Simulation summary

Q: What does PBEsol give for Li3Mg5 [P3m1, #156]?
A: The average DOS within approximately ±0.2 eV of the Fermi level is 0.408 states/eV per atom.

Task: estimate the LDA result for Au [Fm-3m].
Answer: average DOS within approximately ±0.2 eV of the Fermi level 0.279 states/eV per atom, mean Fermi speed 13.46 10⁵ m/s, G_VRH 25.44 GPa, Hill Young's modulus EH 73.18 GPa, elastic tensor component C11 216.3 GPa and elastic tensor component C12 188.8 GPa
In the lab, Au (Fm-3m) shows a shear modulus of 28.5 GPa (polycrystal, hard-drawn), a Young's modulus of 77 GPa (293 K), a C11 of 186 GPa (fcc) and a C12 of 157 GPa (fcc, single crystal, 298 K).

Q: What does rev-vdW-DF2 give for PbGeBiAs [R3m, #160] ((10-10)-plane biaxial strain: -1.5%)?
A: The c is 29.43 Å, the density is 8.233 g/cm3, the ⟨dNN⟩ is 2.656 Å, the d_min(Ge–first shell) is 2.436 Å, the largest Ge–ligand distance in the first coordination shell is 2.448 Å and the εzz (z normal to the (10-10) plane) is 0.963 %.

Task: estimate the PBEsol result for C15 ScIr2 [Fd-3m, #227].
Answer: density 14.52 g/cm3, ⟨dNN⟩ 2.738 Å, a-axis length 7.324 Å and mean bond length between the Ir site and its 6 nearest neighbours 2.589 Å
When it is measured, a = 7.346 Å (C15 Cu2Mg type).

Q: What does PBEsol give for GeSi13 [R3]?
A: The static dielectric constant ε0 is 13.6.

Task: estimate the PET-OMat-S (machine-learned potential) result for HfVN2 [P-3m1, #164].
Answer: E_f -1.15 eV atom⁻¹

Task: estimate the r2SCAN result for SC16 gallium arsenide (3 GPa).
Answer: calculated energy gap 0.00 eV
Experimentally, GaAs (F-43m) at ambient pressure has a band gap of 1.4 eV (300 K).

Task: estimate the PBE result for Dy3Co3As4 [I-43d].
Answer: average volume per atom 18.4 A^3/atom

Q: What does PBEsol give for α-cesium tin bromide ((110)-plane biaxial strain: -0.5%)?
A: The ΔE vs. the undeformed cell is 0.264 meV/atom and the average in-plane normal stress (+ tensile, − compressive) is -0.184 GPa.

Q: What does r2SCAN give for Mn2SbCd [P-6m2, #187]?
A: The calculated energy gap is 0.00 eV.

Task: estimate the PET-OMAD-S (machine-learned potential) result for zirconium nitride [Fm-3m, #225] (in the TiN lattice).
Answer: G_VRH 251.1 GPa, Hill Young's modulus EH 667.9 GPa, elastic tensor component C11 1482 GPa, elastic tensor component C12 242.0 GPa, elastic tensor component C44 122.6 GPa and Poisson's ratio νH in the Hill approximation 0.330
In experiments on unstrained ZrN (fcc, Fm-3m), the Young's modulus is 510 GPa. In experiments on unstrained ZrN (rock salt, Fm-3m), the shear modulus is 153 GPa (average shear modulus).

Q: What does PBEsol give for NiFe [Pm-3m, #221]?
A: The average volume per atom is 11.0 A^3/atom.
As measured, NiFe (P4/mmm) has a volume of 11.49 Å³/atom (diffraction).

Q: What does PBEsol give for ordered Co2Si0.25Ge0.75 [P-6m2, #187]?
A: The average DOS within approximately ±0.4 eV of the Fermi level is 1.191 states/eV per atom.

Q: What does PBE give for MoReTe4 [P-6m2]?
A: The average DOS within approximately ±0.2 eV of the Fermi level is 0.644 states/eV per atom, the maximum local spin moment is 0.053 μ_B and the spin polarization around the Fermi energy is 27.83 %.

Q: What does PET-OMat-S (machine-learned potential) give for Nb3CrC2N2 [Cm, #8]?
A: The G_VRH is 159.9 GPa, the Hill Young's modulus EH is 405.9 GPa, the Poisson's ratio νH in the Hill approximation is 0.269, the polycrystalline longitudinal sound velocity is 8.257 km s⁻¹, the transverse elastic wave velocity in the polycrystal is 4.639 km s⁻¹ and the Debye temperature from elastic constants is 697.6 K.

Q: What does PBE give for InGa2AlP4 [Pm, #6] ((010)-plane biaxial strain: +1%)?
A: The a-axis length is 6.948 Å, the unit-cell parameter b is 3.949 Å, the c is 6.958 Å, the density is 3.737 g/cm3, the ⟨dNN⟩ is 2.415 Å and the d_min(Al–first shell) is 2.376 Å.